Computed values

cubic perovskite barium tin oxide, -2.4% biaxial strain in the (110) plane / PET-OMAD-S (machine-learned potential) / volume: 14 Å³/atom; vs experiment: unstrained BaSnO3 (Pm-3m): volume 13.87 Å³/atom (diffraction)
wurtzite indium(III) phosphide, +2% uniaxial strain along [0001] / Vashishta (force field) / volume: 26 Å³/atom; vs experiment: unstrained InP (F-43m): volume 25.03 Å³/atom (diffraction)
cubic Li6AsO5Cl (space group F-43m) / SevenNet-l3i5 (machine-learned potential) / volume: 12 Å³/atom
rhombohedral aluminium sulphide (space group R-3c) / DFT (LDA) / volume: 17 Å³/atom
monoclinic Ge3Sb2Se3Te3 (space group C2/m), +0.8% biaxial strain in the (001) plane / DFT (PBEsol) / volume: 27 Å³/atom
monoclinic Ga3AlO6 (space group Cm), +2% uniaxial strain along [010] / DFT (PBEsol) / volume: 10 Å³/atom
hexagonal tungsten disulphide (space group P6_3/mmc), +1.2% biaxial strain in the (0001) plane / GFN1-xTB (tight binding) / volume: 17 Å³/atom; vs experiment: unstrained WS2 (P63/mmc): volume 17.68 Å³/atom (diffraction)
Pb3SnTi2O9 (space group Cmmm) / DFT (r2SCAN) / volume: 13 Å³/atom
kappa-Fe3AlC / DFT (PBE) / volume: 11 Å³/atom
tetragonal bismuth(V) fluoride (space group I4/m) / CHGNet 0.3.0+D3(BJ) (machine-learned potential) / volume: 16 Å³/atom; vs experiment: volume 15.26 Å³/atom (diffraction)
Ga3Sc2AlPN5 (space group P3) / DFT (PBEsol) / volume: 13 Å³/atom
tetragonal Cs2LiInBr6 (space group P4/mmm), P4/mmm order with 33% unlike pairs / PET-MAD-S 1.6 (machine-learned potential) / volume: 34 Å³/atom
SrSnS3 (space group R3m) / DFT (PBEsol) / volume: 23 Å³/atom
tetragonal BaGa2 (space group P4/nmm) / DFT (PBE) / volume: 29 Å³/atom
rhombohedral HgZnTe2 (space group R3m) / DFT (PBEsol) / volume: 31 Å³/atom
tetragonal Ca2Fe2OS2F2 (space group I4/mmm) / PET-OMat-S (machine-learned potential) / volume: 16 Å³/atom
tetragonal InPS4 (space group I-4), -2% biaxial strain in the (001) plane / DFT (LDA) / volume: 22 Å³/atom; vs experiment: unstrained InPS4 (I-4): volume 23.87 Å³/atom (diffraction)
cubic NiCu2 (space group Fm-3m) / EAM (force field) / volume: 14 Å³/atom
tetragonal LaYAl2O6 (space group I-42m), -0.8% uniaxial strain along [100] / SevenNet-0+D3(BJ) (machine-learned potential) / volume: 10 Å³/atom
cubic indium metal (space group Fm-3m) / revPBE / volume: 29 Å³/atom; vs experiment: In (I4/mmm): volume 26.14 Å³/atom (diffraction)
hexagonal YCrGe3 (space group P6_3/mmc), spins ferromagnetic / DFT (PBEsol) / volume: 17 Å³/atom
Au4ClI3 (space group Cm), at 0.5 GPa / DFT (PBEsol) / volume: 31 Å³/atom
hexagonal NbMoCo6 (space group P-6m2), -1.5% uniaxial strain along [0001] / PET-OMat-S (machine-learned potential) / volume: 12 Å³/atom
orthorhombic TiW3 (space group Ama2) / PBE+SOC / volume: 16 Å³/atom
Ga2AlPAs2 (space group Pm), +1% biaxial strain in the (001) plane / SevenNet-0 (machine-learned potential) / volume: 23 Å³/atom
monoclinic MgYGaSnN4 (space group Pm) / DFT (LDA) / volume: 14 Å³/atom
PbSb2O6 (space group P-31m), +1% biaxial strain in the (11-20) plane / DFT (PBE) / volume: 15 Å³/atom; vs experiment: unstrained PbSb2O6 (P-31m): volume 14.49 Å³/atom (diffraction)
CaTiO3 (space group Amm2) / PET-MAD-S 1.6 (machine-learned potential) / volume: 12 Å³/atom; vs experiment: CaTiO3 (Pnma): volume 11.17 Å³/atom (diffraction)
PbZnSe2 (space group P3m1) / rev-vdW-DF2 / volume: 26 Å³/atom
LuH3O3 (space group P63) / PET-MAD-S 1.6 (machine-learned potential) / volume: 8 Å³/atom
cubic cadmium(II) oxide (space group F-43m) / PBEsol+U / volume: 16 Å³/atom; vs experiment: CdO (Fm-3m): volume 12.94 Å³/atom (diffraction)
rhombohedral nickel monoaluminide (space group R-3m), +1.6% uniaxial strain along [1-100] / MEAM (force field) / volume: 13 Å³/atom; vs experiment: unstrained NiAl (Pm-3m): volume 11.96 Å³/atom (diffraction)